Simulation summary

formula; symmetry; system; theory; result; experimental value
(1 1 1) L12 Al3Li surface; -; -; r2SCAN+rVV10; work function 4.03 eV; -
Zn2MgF6; P-31m; -; r2SCAN+rVV10, averaged at 300 K; direction-averaged hole mass 3.14 m_0; -
CaAu; Pm-3m; (211) surface; DFT-PBE; work function 2.85 eV; -
(0 0 1) GaIrBa2 surface; Pmmn; -; DFT-r2SCAN; γ_surf 0.30 J m-2; -
MgAu3; P63/mmc; -; DFT-r2SCAN; net magnetic moment μ 0.00 μB/atom; -
VPbO3Cl; Pca2_1; -; DD-RSH-CAM; bandgap calculated with the DD-RSH-CAM functional 3.30 eV; VPbO3Cl (Pnma): band gap 2.25 eV (powder, diffuse reflectance)
RbY(SeO3)Cl2; P-1; -; DFT-r2SCAN; "volumetric mass density 3.19 g/cc; decomposition energy ΔEd (compound minus competing phases) -1 meV/atom; atomization energy per atom 4.54 eV per atom"; -
Ga8RhTi2; P4/mmm; -; r2SCAN, harmonic; "softest optical mode frequency at the Γ point (r2SCAN, negative for an unstable mode) 70 1/cm; highest Γ-point phonon frequency without LO-TO splitting (r2SCAN) 268 1/cm; lowest cell-doubling phonon frequency (r2SCAN, negative if imaginary) 33 1/cm; softest unstable phonon frequency calculated with the r2SCAN functional (negative, or 0 if there is none) 0 1/cm; maximum phonon frequency (r2SCAN) 287 1/cm; mean vibrational frequency from the r²SCAN functional 154 1/cm"; -